DFT results

MS2 gives Rh2Si (space group No. 62) a net magnetic moment μ of 0.00 μ_B/atom. r2SCANh predicts that alpha-KNO3 (space group Pnma) has a V/N of 15.5 Å³ per atom. When it is measured, the volume is 15.96 Å³/atom (298 K, diffraction). rVV10 predicts that mixed-valence perovskite AuCsBr3 has an enthalpy of formation of -0.91 eV/atom. PBE+U predicts that CeMoO4Cl (space group Pc) has an enthalpy of formation of -2.60 eV/atom.